Simulation summary

| Compound | Space group | measured | Theory | Heat of formation [eV atom⁻¹] |
|---|---|---|---|---|
| Ti3RuIr | I4mm | - | r²SCAN | -0.78 |
| monoclinic niobium molybdenum oxide (NbMoO2) | Pm | - | r²SCAN | -1.84 |
| monoclinic BaYO(BO3) | C2/m | - | r²SCAN | -3.26 |
| Li4NiCu22 | F-43m | - | r²SCAN | 0.00 |
| monoclinic gallium carbide (Ga2C) | P21/m | - | r²SCAN | 0.08 |
| CaCdSe2 | P2/m | - | r²SCAN | -1.44 |
| triclinic bismuth platinum oxide (BiPtO4) | P-1 | - | r2SCAN+rVV10 | -0.92 |
| MnGa | I41/amd | - | r²SCAN | -0.21 |
| cubic copper zinc oxide (Cu2ZnO4) | Fd-3m | - | r²SCAN | -0.93 |
| tetragonal CuGa3P2S2 | P-4m2 | - | r2SCAN+rVV10 | -0.60 |
| Mn2HfSe4 | C2/c | - | r2SCAN+rVV10 | -1.13 |
| monoclinic magnesium manganese scandium nitride (Mg3MnScN4) | Cm | - | HSE | -0.89 |
| tetragonal Co2TiGa intermetallic | I4/mmm | Co2TiGa (Fm-3m): formation enthalpy -216.8 kJ/mol (powder, 298 K, high-temperature direct synthesis calorimetry) | r²SCAN | -0.51 |
| monoclinic ZnTi2GeS6 | Cm | - | r²SCAN | -1.06 |
| trigonal TiTa2WReB4C3 | P3m1 | - | r²SCAN | -0.56 |
| monoclinic nickel ruthenium antimonide (Ni3RuSb3) | Cc | - | r2SCAN+rVV10 | -0.17 |